* BBiS₄Sr (C2/m): r2SCAN meta-GGA mean atomic volume 23.8 A^3/atom
* AgAlPd₂ (P4/mmm): MS-B86bl mean atomic volume 15.0 A^3/atom
* Cr3Si-type PtTa₃: DFT-LDA mean atomic volume 16.5 A^3/atom
* AlNi₂ (Fd3̄m): optB88-vdW mean atomic volume 12.2 A^3/atom
* Mo₂Si₄TiW (Pmm2): HSE06 hybrid DFT mean atomic volume 14.6 A^3/atom
* Ag₂Au₂La (Immm): r2SCAN+SOC mean atomic volume 21.6 A^3/atom
* Ge₂HgNiY (I4̄m2): DFT (PBEsol) mean atomic volume 18.2 A^3/atom
* Ag2SnCdCl6 (R3): DFT (PBEsol) mean atomic volume 24.7 A^3/atom
* LaMgSn (P6₃/mmc): SevenNet-0 (machine-learned potential) mean atomic volume 28.6 A^3/atom
* GeSe₆TiZr (R3): r2SCAN+rVV10 mean atomic volume 23.9 A^3/atom
* C₂SiTi (P3m1), -2% uniaxial strain along [0001]: DFT (PBEsol) mean atomic volume 11.4 A^3/atom
* AlSi₂Y₂ (C2/m): DFT (PBEsol) mean atomic volume 19.8 A^3/atom [experiment: AlSi2Y2 (Immm): volume = 20.17 Å³/atom (diffraction)]